orthorhombic Zn₃MoN₄ (Pmn2₁) | G0W0@r2SCAN | min. E_g^dir (G0W0, r2SCAN start): 3.58 eV | difference between the direct and fundamental band gaps (G0W0 from r2SCAN): 0.24 eV
KBe2H5 (C2) | DFT-HSE06 | calculated E_g^dir: 6.62 eV
TiF2 (P42/mnm) | r2SCAN+U | total magnetic moment per atom: 0.0 Bohr magnetons per atom
D03 trimanganese silicide | DFT-r2SCAN | maximum local magnetic moment: 3.08 Bohr magnetons | magnetic polarization J: 0.26 T | spin polarization ratio at the Fermi energy (absolute value): 100 % | FM stabilisation energy against the most favourable competing order: -124 meV per magnetic atom; vs experimental value: ordered moment 0.19 μB (D0_3, for Mn, 4.2 K, B/D sites)
orthorhombic PbO (lead(II) oxide) (Cmce) | rev-vdW-DF2 | total magnetic moment per atom: 0.0 Bohr magnetons per atom
triclinic V₂O₃ (vanadium sesquioxide) (P1̄) | r2SCAN+U | calculated band gap: 1.2 eV; vs experimental value: V2O3 (monoclinic, antiferromagnetic insulator, C2/c): band gap 0.75 eV (single crystal, optical conductivity)
monoclinic Lu₂U₄O₁₃ (C2/m) | DFT-r2SCAN | total magnetic moment per atom: 0.0 Bohr magnetons per atom
rhombohedral Li₁₄Sr₂Ga₃ (R32) | DFT-PBEsol | calculated band gap: 0.0 eV